First-principles data

When IrTaO4 (iridium tantalum oxide) [I41md, No. 109] is calculated with DFT (PBEsol), the formation energy from the elements is -1.90 eV per atom.
When Ga3Al2PAs4 [R3m] is calculated with hybrid DFT (HSE06), the computed smallest valence-to-conduction band gap at the same k-point is 1.900 eV and the hole eff. mass (directional harmonic avg.) is 0.196 m_e.
We ran OFR2 on Ta2CoRu5 intermetallic [I4/mmm, No. 139] (at 1.5 GPa) and found that its volume per atom is 13.9 Å3/atom.
When LaCu2Zn2 intermetallic [I4/mmm, No. 139] (+3% biaxial strain in the (110) plane) is calculated with DFT (PBEsol), the volume per atom is 17.8 Å3/atom.
We ran DFT (PBEsol) on RbTaN2 (rubidium tantalum nitride) [R-3m, No. 166] and found that its minimum optical phonon frequency ω_min at the Γ point (imaginary modes negative) is -60.70 cm^-1.
We ran MACE-MPA-0 (machine-learned potential) on Ba2SrSc intermetallic [F-43m, No. 216] and found that its minimum optical phonon frequency ω_min at the Γ point (imaginary modes negative) is 52.34 cm^-1.
We ran hybrid DFT (HSE06) on Ca3NbO4 [P2/c] (remark: doubtful: a missing or small moment may come from starting with too little spin, or none) and found that its computed VBM–CBM gap is 0.00 eV.
When YMnCo4 intermetallic [F-43m, No. 216] is calculated with DFT (r2SCAN) (remark: without LO-TO splitting), the ω_max(Γ) is 308 cm^-1.
We ran hybrid DFT (HSE06) on Ir2PtZn4 [Cmmm] and found that its electronic density of states near the Fermi level (within about 0.2 eV) is 0.289 states/eV per atom.
When Ba3LaY3O9 (barium lanthanum yttrium oxide) [R3, No. 146] is calculated with r2SCAN+D3(BJ), the electron effective mass is 0.48 m_e.
We ran GW (G₀W₀@HSE06) on carborundum (SiC) [Imm2, No. 44] and found that its computed VBM–CBM gap is 1.50 eV. When SiC (2H, P63mc) is measured, the band gap is 3.33 eV (indirect).
When V2PdN (vanadium palladium nitride) [P63/mmc, No. 194] is calculated with PET-MAD-S 1.6 (machine-learned potential), the formation energy from the elements is -0.79 eV per atom.
When CdSnAsBi [I212121] is calculated with PET-MAD-S 1.6 (machine-learned potential), the incompressibility is 43 GPa.
We ran PET-MAD-S 1.6 (machine-learned potential) on HfW2VC4 (hafnium tungsten vanadium carbide) [I4/mmm, No. 139] (remark: without LO-TO splitting) and found that its ω_max(Γ) is 700 cm^-1.
We ran DFT (PBEsol) on SrCa2Ga4 intermetallic [Immm, No. 71] (+3.6% biaxial strain in the (001) plane) and found that its electronic density of states near the Fermi level (within about 0.2 eV) is 0.592 states/eV per atom, its strain energy per atom is 15.16 meV atom⁻¹ and its average in-plane stress (tensile positive) is 2.466 GPa.
When Sc2TiO5 [Cmc21] is calculated with TM, the computed smallest valence-to-conduction band gap at the same k-point is 3.508 eV.
We ran DFT (r2SCAN) on BaTiIrIn intermetallic [F-43m, No. 216] and found that its computed smallest valence-to-conduction band gap at the same k-point is 0.517 eV.
When W4AlC (tungsten aluminum carbide) [I422, No. 97] is calculated with DFT (PBEsol), the volume per atom is 13.3 Å3/atom.
We ran PBEsol+DMFT on L21 AlFeCo2 (+1.5% uniaxial strain along [111]) and found that its highest long-lived on-site d-electron moment in the paramagnetic (PM) phase is 2.572 μB and its largest instantaneous d-electron local moment is 2.782 μB.
We ran SevenNet-l3i5 (machine-learned potential) on K2RbErI6 [R3] and found that its volume per atom is 51.8 Å3/atom.
When NbAs [P-6m2] is calculated with mBEEF, the volume per atom is 17.0 Å3/atom. Measurements on NbAs (I41md) find a volume of 17.39 Å³/atom (diffraction).
When Ga4AsSb3 [P-4m2, No. 115] is calculated with DFT (PBEsol), the Hill-averaged shear modulus G_H is 30.69 GPa, the modulus of elasticity (Hill average) is 77.39 GPa, the C11 is 97.74 GPa, the C12 is 25.73 GPa, the C13 is 39.10 GPa and the C33 is 82.38 GPa.
When RbKAg2Se2 [P4mm] is calculated with PET-MAD-S 1.6 (machine-learned potential), the minimum optical phonon frequency ω_min at the Γ point (imaginary modes negative) is 49.42 cm^-1.
When CuIn2PS2 [I-4m2] is calculated with DFT (PBEsol), the incompressibility is 72 GPa.
We ran DFT (r2SCAN) on strontium metavanadate (SrV2O6) [C2/m, No. 12] and found that its volume per atom is 13.1 Å3/atom. When SrV2O6 (Pnma) is measured, the volume is 12.49 Å³/atom (diffraction).
When RbKPdC2 (rubidium potassium palladium carbide) [P3m1, No. 156] is calculated with vdW-DF-cx, the formation energy from the elements is 0.02 eV per atom.
When CsGeSbI6 [P312, No. 149] (on the lattice of TlGeSbI6) is calculated with TPSSh, the computed smallest valence-to-conduction band gap at the same k-point is 2.830 eV.
We ran DFT (r2SCAN) on MgCdTe2 (magnesium cadmium telluride) [R3m, No. 160] (-1% uniaxial strain along [0001]) and found that its strain energy per atom is 0.568 meV atom⁻¹ and its uniaxial normal stress (compression negative) is -0.486 GPa.
When CaAu2SiSe2Te2 [C2, No. 5] is calculated with DFT (PBEsol), the avg. NN distance at the Ca site (4 neighbors) is 3.048 angstrom.
We ran r2SCAN+D3(BJ) on Cu [Fm-3m] (+2% uniaxial strain along [110]) and found that its volume per atom is 11.2 Å3/atom. As measured, unstrained Cu (Fm-3m) has a volume of 11.81 Å³/atom (diffraction).
We ran HSEsol on Ge2Si [P3m1, No. 156] (-2.25% biaxial strain in the (0001) plane) and found that its computed VBM–CBM gap is 0.81 eV.
We ran r2SCAN+rVV10 on SnNbSSe3 [P3m1, No. 156] and found that its computed VBM–CBM gap is 0.00 eV.